DFT results

Within hybrid DFT (HSE06), lithium niobate-type MgTiO$_{3}$ is found to have a calculated largest E$_{g}$ near the Fermi energy of 5.112 eV and a calculated electronic gap between occupied and empty levels of 5.112 eV. When MgTiO3 (geikielite, R-3) is measured, the band gap is 3.7 eV.
rhombohedral Ba1 O6 Sr1 Ti2 (No. 160) was studied in DFT (PBEsol), where its cell volume per atom equals 12.2 Å^3/atom.
tetragonal Hg3 Se4 Zn1 (100) (No. 121) (slab thickness = 9.0 Å) was studied in DFT (PBEsol), where its valence band maximum below the vacuum level equals 5.89 eV.
Within hybrid DFT (HSE06), monoclinic Fe6 Ni2 Pt1 (100) (No. 12) (slab thickness = 10.5 Å) is found to have a work function of 3.62 eV.
orthorhombic Ir1 P1 Zr1 (No. 62) was studied in optB88-vdW (remark: doubtful: it includes the strain energy of another functional's geometry), where its ΔH$_{f}$ equals -1.15 eV/atom.
Within WC, the (010) surface of CaPtGa2 (Cmcm) (10.1 Å film) (remark: doubtful: it includes the strain energy of another functional's geometry) is found to have a surface energy γ of 0.99 J m-2.
Within PET-OMAD-S+D3(BJ) (machine-learned potential), orthorhombic Cd1 Hg4 S2 Se3 (No. 44) is found to have a ΔH$_{f}$ of -0.24 eV/atom.
Within DFT (PBEsol), rhombohedral Li2 Mn1 O6 Te1 (No. 146) is found to have a largest local magnetic moment (spin contribution) of 2.456 μB.
Within hybrid DFT (HSE06), orthorhombic Bi1 Eu2 Sb2 (No. 71) is found to have a DOS within ~0.4 eV of E$_{F}$ of 0.369 states/eV per atom, a spin polarisation in the vicinity of the Fermi level of 16.49 % and a largest local magnetic moment (spin contribution) of 6.684 μB.
A neutral In monovacancy (site 1 of 2) in rhombohedral Cl6 In2 Rb1 Y1 (No. 146) (relative to the pure elements, supercell of 30 atoms) was studied in AM05 (remark: doubtful: it includes the strain energy of another functional's geometry), where its formation energy E$_{f}$ equals 1.37 eV.
Within DFT-LDA, VRuCoGa (F-43m) is found to have a DOS within ~0.2 eV of E$_{F}$ of 1.052 states/eV per atom, a Fermi velocity averaged over the Fermi surface of 1.693 10⁵ m/s, a spin polarisation in the vicinity of the Fermi level of 61.94 % and a largest local magnetic moment (spin contribution) of 0.606 μB.
Within DFT (PBEsol), Si substituting for C (site 3 of 3) in orthorhombic C5 Y4 (No. 55) (substituted fraction x = 1/20) is found to have a DOS within ~0.4 eV of E$_{F}$ of 0.325 states/eV per atom.
Within DFT (r2SCAN), Co substituting for Pt (site 2 of 4) in tetragonal Pt9 Sn1 Zr2 (No. 123) (substituted fraction x = 1/18) is found to have a DOS within ~0.4 eV of E$_{F}$ of 0.258 states/eV per atom, a spin polarisation in the vicinity of the Fermi level of -35.23 %, a total spin magnetic moment of the cell of 1.278 μB and a largest local magnetic moment (spin contribution) of 1.611 μB.
Bi substituting for Se in Ag3NO3Se (R3c) (1 in 4) was studied in mTASK, where its total spin magnetic moment of the cell equals 1.001 μB and its largest local magnetic moment (spin contribution) equals 0.152 μB.
Within r2SCANh, a neutral O monovacancy (site 2 of 4) in triclinic Ag3 As1 O4 (No. 2) (32-atom simulation cell) is found to have a calculated largest E$_{g}$ near the Fermi energy of 1.765 eV and a calculated electronic gap between occupied and empty levels of 1.765 eV. As measured, Ag3 As1 O4 (P-43n) has an optical gap of 1.55 eV (from a Tauc plot for direct transitions, at an unstated temperature, by diffuse reflectance, on a powder).
Within TM, Y substituting for La in LaPtBN (P4/nmm) (1 in 8) (remark: doubtful: it includes the strain energy of another functional's geometry) is found to have a substitution energy of -0.06 eV.